Task: estimate the PBE0 result for SrSi4O9 (space group #4).
Answer: cell volume per atom 14.2 Å³/atom

Task: estimate the r²SCAN+rVV10 result for Cs2HfS3 (space group Cmcm).
Answer: cell volume per atom 32.8 Å³/atom

Q: What does HSEsol give for CaCu2O4 (space group #88)?
A: The cell volume per atom is 10.6 Å³/atom.

As measured, TiIr (P4/mmm) has a volume of 15.21 Å³/atom (diffraction).
Q: What does r2SCAN meta-GGA give for tetragonal TiIr?
A: The cell volume per atom is 14.9 Å³/atom.

Task: estimate the r²SCAN+rVV10 result for Ba2RuN4 (space group #62).
Answer: cell volume per atom 17.7 Å³/atom

Task: estimate the r2SCAN meta-GGA result for Nb22Se5S6 (space group C2/m).
Answer: cell volume per atom 18.1 Å³/atom

Q: What does r2SCAN meta-GGA give for Na2Si2O3Se2 (space group #5)?
A: The cell volume per atom is 20.6 Å³/atom.

Task: estimate the r²SCAN+rVV10 result for ordered Ba0.25Sr0.75O (space group #221).
Answer: cell volume per atom 18.1 Å³/atom

Q: What does optB86b-vdW give for SbSe2 (space group #12)?
A: The cell volume per atom is 27.0 Å³/atom.

Task: estimate the r²SCAN+rVV10 result for LaY2S4 (space group R-3m).
Answer: cell volume per atom 25.3 Å³/atom

Q: What does r2SCAN meta-GGA give for BaZn2AsN (space group #63)?
A: The cell volume per atom is 19.1 Å³/atom.

Task: estimate the r2SCAN meta-GGA result for Mg2ZnN2 (space group I4/mmm).
Answer: cell volume per atom 11.8 Å³/atom

Q: What does r2SCAN meta-GGA give for Si19C20 (space group #157)?
A: The cell volume per atom is 10.2 Å³/atom.

Q: What does r²SCAN+rVV10 give for TbIrSe3 (space group Pnma)?
A: The cell volume per atom is 20.9 Å³/atom.

Task: estimate the r²SCAN+rVV10 result for Bi2HgO4 (space group #12).
Answer: cell volume per atom 18.4 Å³/atom

Task: estimate the r2SCAN meta-GGA result for LuB3C3 (space group P-62m).
Answer: cell volume per atom 10.9 Å³/atom

Q: What does r2SCAN meta-GGA give for NaSr5GeSe5 (space group #3)?
A: The cell volume per atom is 30.2 Å³/atom.

Task: estimate the HSE06 hybrid DFT result for Ti3SnO8 (space group #12).
Answer: cell volume per atom 12.9 Å³/atom

Q: What does r2SCAN meta-GGA give for CuSbF6 (copper(I) hexafluoroantimonate) (space group #225)?
A: The cell volume per atom is 16.4 Å³/atom.

Q: What does r²SCAN+D4 give for Hf2N3H2 (space group #166)?
A: The cell volume per atom is 10.1 Å³/atom.

Q: What does r2SCAN meta-GGA give for HfZr2Al12C12 (space group #162)?
A: The cell volume per atom is 11.8 Å³/atom.

Q: What does r2SCAN meta-GGA give for Hf5Sn2B8 (space group P-6m2)?
A: The cell volume per atom is 12.5 Å³/atom.

Experimentally, SrNiO2 (Cmcm) has a volume of 14.34 Å³/atom (diffraction).
Task: estimate the r2SCAN meta-GGA result for SrNiO2 (space group Pnma) (no spin).
Answer: cell volume per atom 14.7 Å³/atom

Q: What does r2SCAN meta-GGA give for RhTi3Se6 (space group R-3)?
A: The cell volume per atom is 20.3 Å³/atom.